WC predicts that Cu2AlGaO4 in P-3m1, trigonal (-2.4% biaxial strain parallel to (10-10), zero out-of-plane strain) has a calculated band gap of 1.48 eV. Measurements on unstrained CuAl0.5Ga0.5O2 (alloy, R-3m) find a band gap of 2.84 eV (optical absorption).
revPBE+D3(BJ) gives InGa2AlS6 in R3 (remark: doubtful: it includes the strain energy of another functional's geometry) a formation energy of -0.83 eV/atom.
GGA-PBEsol predicts that MgCdS2 in R-3m, rhombohedral (+1.5% biaxial strain parallel to (0001), zero out-of-plane strain) has a hole mass (harmonic mean over directions) of 0.689 m_e.
GGA-PBEsol predicts that NbPtSi2 in Pmmm has a volume of 14.4 Å³/atom.
GGA-PBEsol gives GaAlAsSb in P3m1, trigonal (ε_biax = -2% in the (0001) plane) an energy relative to the unstrained cell of 9.684 meV/atom and a mean in-plane stress, positive in tension of -3.022 GPa.
GW (G0W0 from PBE) predicts that W2Se3S in R3m, rhombohedral has a calculated band gap of 1.42 eV.
MACE-MPA-0 (machine-learned potential) gives In2NP in P-6m2 (remark: doubtful: it includes the strain energy of another functional's geometry) a formation energy of 0.57 eV/atom.
WC predicts that a free-standing 2D crystal of SnGeO2 (uniaxial Δa/a_0 = +2.4% at fixed transverse dimensions, with a the shortest lattice vector) has an electron affinity of 2.54 eV.
GGA-PBEsol gives ScInN2 in R-3m, rhombohedral a calculated band gap of 1.81 eV.
GGA-PBE predicts that CrFeO3 in R-3 (-2.4% uniaxial strain along [0001]) has a lattice constant a of 5.064 Å, a lattice constant c of 13.39 Å, a density of 5.220 g/cm³, a mean distance to the nearest neighbour of 1.939 Å, a shortest distance from O to its first shell of neighbours of 1.936 Å and a longest distance from O to its first shell of neighbours of 2.222 Å. Experiment gives unstrained CrFeO3 (R-3c) a density of 5 g/cm³.
PBE+U predicts that Cs2V2Bi2O7 in Imm2 has a formation energy of -1.94 eV/atom.
GGA-PBE predicts that LuInGa2O6 in P-3m1, trigonal has an elastic constant C33 of 242.9 GPa, an elastic constant C44 of 94.36 GPa, a Poisson's ratio (Hill average) of 0.307, a longitudinal speed of sound in a polycrystal of 6.106 km/s, a transverse speed of sound in a polycrystal of 3.224 km/s and an elastic Debye temperature of 465.2 K.
r²SCAN predicts that scheelite-type AgReO4 (ε_biax = +3.6% in the (100) plane) has a lattice constant c of 11.96 Å, a density of 6.920 g/cm³, a mean distance to the nearest neighbour of 1.880 Å, a shortest distance from Ag to its first shell of neighbours of 2.529 Å, a longest distance from Ag to its first shell of neighbours of 2.695 Å and a strain normal to the (100) plane of -3.665 %. When unstrained AgReO4 (I41/a) is measured, the density is 7.05 g/cm³ (298 K). When unstrained AgReO4 (scheelite type, I41/a) is measured, c = 11.81 Å.
r²SCAN+D3(BJ) predicts that In3GaTe2S2 in P3m1 has a volume of 29.7 Å³/atom.
LAK predicts that W4MoN5 in P-6m2 (-2% biaxial strain in the (0001) plane) has a volume of 10.1 Å³/atom.
GGA-PBEsol predicts that K5AgS3 in P-62m, hexagonal has a volume of 32.0 Å³/atom.
GGA-PBEsol predicts that MnPtPdNi in Pmmm, orthorhombic has a density of states within about 0.2 eV of the Fermi level of 0.938 states/eV per atom, a mean Fermi velocity of 3.184 10⁵ m/s, a spin polarisation near the Fermi level of 6.80 % and a largest spin moment on one atom of 3.501 μB.
GGA-PBEsol gives GeAs2S2Te2 in I-4m2, tetragonal a formation energy of 0.05 eV/atom.
GGA-PBE predicts that sphalerite-type CdTe (under uniaxial strain of +0.5% in the [001] direction) has a volume of 36.4 Å³/atom. When unstrained CdTe (F-43m) is measured, the volume is 34.01 Å³/atom (diffraction).
GGA-PBEsol predicts that KClF2 in R-3m, rhombohedral has a density of 2.691 g/cm³, a mean distance to the nearest neighbour of 2.082 Å, a lattice constant a of 5.108 Å, a lattice constant c of 9.220 Å and a mean distance from the K site to its 2 nearest neighbours of 2.751 Å.
SevenNet-0 (machine-learned potential) predicts that Co4InP in P-6m2, hexagonal (remark: without LO-TO splitting) has a highest zone-center phonon of 304 cm-1.
LDA predicts that BN in P-6m2, hexagonal has a bulk modulus of 144 GPa. In experiments on BN (zinc blende, F-43m), the bulk modulus is 400 GPa (300 K, adiabatic, derived from elastic constants).
RPBE predicts that Ge2SiN4 in Fd-3m, cubic has a calculated smallest direct gap of 1.871 eV.
GGA-PBE gives HfTa2NbC4 in Cmmm (+1.5% uniaxial strain along [100]) a density of states within about 0.2 eV of the Fermi level of 0.309 states/eV per atom, an energy relative to the unstrained cell of 3.651 meV/atom and a uniaxial stress, positive in tension of 6.691 GPa.
revPBE gives TaVSi2 in R-3m, rhombohedral a density of states at the Fermi level of 0.758 states/eV per atom and a mean Fermi velocity of 4.322 10⁵ m/s.
PET-OMat-S (machine-learned potential) gives fluorite-type PtSn2 (remark: without LO-TO splitting) a highest zone-center phonon of 129 cm-1.
SevenNet-0 (machine-learned potential) gives In4PAsSb2 in Aem2, orthorhombic a shear modulus (Hill average) of 13.16 GPa, a Young's modulus (Hill average) of 35.63 GPa, a highest zone-centre vibration of the computed cell of 275.9 cm⁻¹ and an energy relative to the I-4 order of 0.115 meV/atom.
r²SCAN gives Ti2PtPdSi4 in Pm, monoclinic (at a pressure of 7.5 GPa) a volume of 14.1 Å³/atom.
MACE-MPA-0 (machine-learned potential) predicts that Ni4GeSi3 in R3, rhombohedral (remark: without LO-TO splitting) has a highest zone-center phonon of 351 cm-1.
GGA-PBE gives Cu2SSe in P3m1, trigonal (at a pressure of 20 GPa) a change in volume of -16.54 %.
GGA-PBEsol predicts that CoNiSi4 in P4/mmm, tetragonal (ε_biax = +1% in the (001) plane) has a density of states within about 0.2 eV of the Fermi level of 0.182 states/eV per atom, an energy relative to the unstrained cell of 1.975 meV/atom and a mean in-plane stress, positive in tension of 2.353 GPa.
r²SCAN gives HfMo2CN2 in P3m1, trigonal a formation energy of -0.65 eV/atom.